{"formula": "MgPt2In", "sg": "P4/mmm", "xc": "PET-MAD-S 1.6 (machine-learned potential)", "remark": "without LO-TO splitting", "highest-frequency Γ mode without LO–TO splitting [cm⁻¹]": 316}
{"formula": "MgCdZn2", "sg": "I4/mmm", "xc": "BEEF-vdW", "volume [Å³/atom]": 19.2}
{"formula": "Ca2 S1 Se2 Sr1", "sg": "Immm, no. 71", "xc": "PET-MAD-S 1.6 (machine-learned potential)", "volume [Å³/atom]": 26.7}
{"formula": "Ga2 N2 Sb1 Ti3", "sg": "P3m1, no. 156", "xc": "SG4", "formation energy [eV/atom]": -0.86}
{"formula": "Nb1 O5 V1", "sg": "Pmn21, no. 31", "case": "+1.6% (001) biaxial strain", "xc": "r²SCAN", "a-axis lattice constant [Å]": 3.758, "unit-cell edge length b [Å]": 4.093, "lattice parameter c [Å]": 12.16, "mass density [g/cm3]": 3.974, "average nearest-neighbor distance ⟨dNN⟩ [Å]": 1.762, "shortest center-to-vertex distance in the V coordination polyhedron [Å]": 1.580}
{"formula": "yttrium orthoniobate", "sg": "P2/c, no. 13", "xc": "GGA-PBEsol", "reciprocal of the direction-averaged inverse hole effective mass [m_0]": 1.721, "G_VRH [GPa]": 69.51, "Young's modulus (Voigt–Reuss–Hill average) [GPa]": 182.3, "VRH Poisson's ratio": 0.311, "longitudinal acoustic velocity (polycrystalline average) [km s⁻¹]": 6.694}
{"formula": "BaMg2ZnGa", "sg": "I4mm", "xc": "GGA-PBEsol", "volume [Å³/atom]": 25.1}
{"formula": "Cr1 Mo2 S2 Se4", "sg": "P3m1, no. 156", "case": "-1% (0001) biaxial strain", "xc": "r²SCAN+rVV10", "remark": "not the ground state; doubtful", "(0001) out-of-plane strain [%]": 0.604}
{"formula": "monoclinic diarsenic triselenide", "sg": "P21/c, no. 14", "case": "+0.75% (010) biaxial strain", "xc": "rVV10", "lowest zone-center optical phonon frequency (negative if imaginary) [cm⁻¹]": 15.75}
{"formula": "Pt3 Y2 Zn1", "sg": "R-3m, no. 166", "xc": "r²SCAN", "phonon-limited basal-plane resistivity at 300 K [micro-ohm cm]": 38.18, "ρc (phonon-limited, 300 K) [micro-ohm cm]": 15.06, "electron-phonon coupling constant λ": 0.381, "mean free path le of conduction electrons at 300 K [nm]": 6.187}
{"formula": "TiNiP", "sg": "P63/mmc", "xc": "GGA-PBEsol", "bulk elastic modulus [GPa]": 184}
{"formula": "CrSnO2", "sg": "P63/mmc", "case": "+1.5% biaxial strain in the (11-20) plane", "xc": "GGA-PBEsol", "net magnetic moment μ [Bohr magnetons per atom]": 0.73}
{"formula": "CsNa2TlCl4", "sg": "P2/m", "xc": "GGA-PBEsol", "vt (polycrystal) [km s⁻¹]": 1.582, "Debye characteristic temperature from elastic data [K]": 172.4}
{"formula": "Cu4 Ti3", "sg": "I4/mmm, no. 139", "xc": "MACE-MPA-0 (machine-learned potential)", "volume [Å³/atom]": 14.0, "measured": "volume = 13.86 Å³/atom (diffraction)"}
{"formula": "Bi1 F6 K2 Rb1", "sg": "R3, no. 146", "xc": "GGA-PBEsol", "lowest zone-center optical phonon frequency (negative if imaginary) [cm⁻¹]": 78.07, "average high-frequency dielectric constant": 2.194, "directionally averaged long-wavelength refractive index": 1.481, "birefringence n∥ − n⊥ relative to the optic axis": -0.017}
{"formula": "Ge5 S1 Se2 Te2", "sg": "R3m, no. 160", "case": "-1% (0001) biaxial strain", "xc": "GGA-PBEsol", "volume [Å³/atom]": 22.8}
{"formula": "Ba2 Nb2 O7", "sg": "C2/m, no. 12", "xc": "GGA-PBEsol", "remark": "without LO-TO splitting", "highest-frequency Γ mode without LO–TO splitting [cm⁻¹]": 880}
{"formula": "BaHgSe2", "sg": "Amm2", "case": "+2% uniaxial strain along [100], other dimensions held", "xc": "PET-MAD-S 1.6 (machine-learned potential)", "strain energy [meV atom⁻¹]": 2.257, "applied uniaxial stress (σ > 0 for tension) [GPa]": 1.136}
{"formula": "ordered Sn0.5Ge0.5As", "sg": "I-42d, no. 122", "xc": "optB86b-vdW", "remark": "doubtful: it includes the strain energy of another functional's geometry", "formation energy [eV/atom]": 0.14}
{"formula": "ordered Sc0.5In0.5N", "sg": "P3m1, no. 156", "xc": "GGA-PBEsol", "remark": "doubtful", "reciprocal of the direction-averaged inverse hole effective mass [m_0]": 0.580}
{"formula": "Ca2 Cd1 I6", "sg": "P-31m, no. 162", "xc": "mBEEF", "remark": "doubtful", "reciprocal of the direction-averaged inverse hole effective mass [m_0]": 0.975}
{"formula": "YOs", "sg": "P63/mmc", "xc": "MACE-MPA-0 (machine-learned potential)", "volume [Å³/atom]": 23.9}
{"formula": "Bi1 S2 Ti1", "sg": "P-6m2, no. 187", "case": "shear strain of +5.4% between the [11-20] and [0001] directions", "xc": "GGA-PBEsol", "lowest zone-center optical phonon frequency (negative if imaginary) [cm⁻¹]": 38.59}
{"formula": "Sb3 Sr1", "sg": "C2/m, no. 12", "xc": "r²SCAN", "remark": "without LO-TO splitting", "highest-frequency Γ mode without LO–TO splitting [cm⁻¹]": 169}
{"formula": "Bi2 Ca2 Cs1 Rb1", "sg": "P4mm, no. 99", "xc": "r²SCAN", "volume [Å³/atom]": 44.5}
{"formula": "Ga1 N2 Y1", "sg": "P3m1, no. 156", "case": "same cell size and shape as YAlN2", "xc": "PBE0", "calculated lowest direct bandgap [eV]": 3.229}
{"formula": "Mn1 Pt8", "sg": "I4/mmm, no. 139", "xc": "PBEsol+SOC", "calculated band gap [eV]": 0.00}
{"formula": "MgHgCdS3", "sg": "Imm2", "xc": "HSE", "calculated lowest direct bandgap [eV]": 2.037}
{"formula": "Al1 Co2 La2 Si1", "sg": "P4mm, no. 99", "xc": "TM", "volume [Å³/atom]": 20.0}
{"formula": "Cu1 Ge1 Sc1", "sg": "P-62m, no. 189", "xc": "HSE", "calculated band gap [eV]": 0.00}
{"formula": "La2TeS", "sg": "P63/mmc", "xc": "HSE", "bulk elastic modulus [GPa]": 70}
{"formula": "CuAsSe", "sg": "P-3m1", "xc": "optB86b-vdW", "density of states within about 0.2 eV of the Fermi energy [states/eV per atom]": 0.308}